When the (111) surface of Mg2Rh6C (Fm-3m, no. 225) (9.0 Å film) is calculated with r2SCAN+D3(BJ), the theoretical E_gap is 0.00 eV.
We ran HSE on the (10-10) surface of delafossite copper gallium oxide (6.0 Å film) and found that its theoretical E_gap is 0.00 eV. When bulk CuGaO2 (R-3m) is measured, the band gap is 2.55 eV (powder, optical absorption).
We ran HSE on the (100) surface of Cu5Ge (C2/m, no. 12) (15.3 Å film) and found that its theoretical E_gap is 0.00 eV.
We ran DD-r2SCANH on CsRbNiCl5 (Imm2, no. 44) and found that its theoretical E_gap is 2.30 eV.
We ran GGA-PBEsol on RbK2NbO4 (I-42m, no. 121) and found that its theoretical E_gap is 3.66 eV.
We ran HSE03 on the (100) surface of Rh3Cu (I4/mmm, no. 139) (9.3 Å film) and found that its theoretical E_gap is 0.00 eV.
We ran optB88-vdW on the (010) surface of ScHf5C6 (C2/m, no. 12) (14.7 Å film) and found that its theoretical E_gap is 0.00 eV.
We ran HSE on the (10-10) surface of Y3Rh2NiIn3 (P-62m, no. 189) (12.8 Å film) and found that its theoretical E_gap is 0.00 eV.
When a (100)-oriented film of ScZrIn (about 8 Å thick, with Ga for the outermost In) is calculated with HISS+SOC, the theoretical E_gap is 0.00 eV.
When the (10-10) surface of TaMo2N3 (P-31m, no. 162) (12.9 Å film) is calculated with HSE, the theoretical E_gap is 0.00 eV.
We ran r²SCAN on the (001) surface of PtPd8Sn2 (Immm, no. 71) (5.9 Å film) and found that its theoretical E_gap is 0.00 eV.
We ran HSEsol+SOC on Y2PtSi (P21/m) and found that its theoretical E_gap is 0.00 eV.